First-principles data

Formula, Symmetry, Case, measured, Method, Remark, Result
K4AgCl5, I4, "(100) surface, 14.3 Å film", -, PET-MAD-S 1.6 (machine-learned potential), -, γ_surf 0.20 J m⁻²
Co2 Ni3 Pd3, P2/m, -, -, EAM (force field), -, cell volume per atom 12.7 A^3/atom
Al1 N1 O2 Zn2, Cmc21, "(100) face, 9.5 Å film", -, HSE06, -, CBM depth below vacuum 2.87 eV
MgScTi4Co6, I4/mmm, -, -, MACE-MPA-0 (machine-learned potential), -, bulk modulus K 138 GPa
Al1 Ni1 S2, I-42d, "(110) face, 3.7 Å film", -, PBEsol, doubtful: the gap is so narrow that the bands may be crossed or inverted, computed electronic band gap 0.05 eV
high-pressure δ-V2O5, -, -, V2O5 (Pmmn): volume = 12.65 Å³/atom (diffraction), CHGNet 0.3.0 (machine-learned potential), -, cell volume per atom 10.7 A^3/atom
Al1 Fe4 Si3, P4/mmm, "Al-site Sn (SnAl), 1 in 4", -, HSE06, -, density of states within about 0.4 eV of the Fermi energy 0.123 states/eV per atom
Ag2 Co1 Se8 Sn3, R-3m, "neutral Sn-site vacancy (VSn), 28-atom cell", -, HSE06, -, total magnetic moment per cell 2 Bohr magnetons; largest atomic spin magnetic moment 0.251 Bohr magnetons